PBEsol with its own U and V run on zircon-type ZrSiO4, single point on the r2SCAN geometry finished: theoretical energy band gap = 5.5 eV; vs measured: band gap 6.5 eV (body-centred tetragonal, approximate)
r²SCAN+D4 run on ReCl3 [R-3m] finished: atomic volume = 26 Å^3/atom; vs measured: volume 26.13 Å³/atom (diffraction)
HSE06+D3 run on IrSn2 [#225] finished: atomic volume = 20 Å^3/atom; vs measured: volume 21.22 Å³/atom (diffraction)
r²SCAN0 run on ZnCr2O4 [Fd-3m] finished: formation energy from the elements = -2.4 eV atom⁻¹; vs measured: formation enthalpy -1539 kJ/mol (third-law analysis of published high-temperature equilibria)
r²SCAN0 run on monazite EuPO4 finished: bulk modulus B = 134 GPa; vs measured: bulk modulus 127 GPa (polycrystal)
G₀W₀@r²SCAN, plus r²SCAN's shift by spin-orbit coupling run on demicheleite-(I) (BiSI), after r2SCAN+rVV10 structural relaxation finished: theoretical direct gap Eg^dir = 1.93 eV; vs measured: smallest direct gap 1.63 eV (room-temperature photoluminescence peak)
revPBE+D3 run on kotoite (Mg3(BO3)2) (remark: of the electrons alone, at long wavelengths) finished: refraction index = 1.70, Δn = 0.0232; vs measured: refractive index 1.653 (kotoite, at 589 nm, middle principal value)
BLYP run on K2AgVS4 [#70] finished: atomic volume = 30 Å^3/atom; vs measured: volume 26.18 Å³/atom (diffraction)
r2SCAN run on LBO (LiB3O5) finished: lattice parameter along the a axis = 8.390 angstrom, b = 7.353 angstrom; vs measured: a = 8.445, b = 7.365, c = 5.156 Å (273 K, diffraction, on the paper's own axes)
RPBE run on orthorhombic CaGeO3 perovskite finished: lattice parameter along the a axis = 5.423 angstrom, b = 7.619 angstrom, c = 5.377 angstrom; vs measured: a = 5.27, b = 7.447, c = 5.261 Å (single crystal, 295 K, single-crystal X-ray diffraction, on the paper's own axes)
rev-vdW-DF2 run on Ni3B [#62] finished: atomic volume = 9 Å^3/atom; vs measured: volume 9.48 Å³/atom (293 K, diffraction)
B3LYP run on MgAl2O4 spinel finished: lattice parameter along the a axis = 8.119 angstrom; vs measured: a = 8.086 Å (spinel)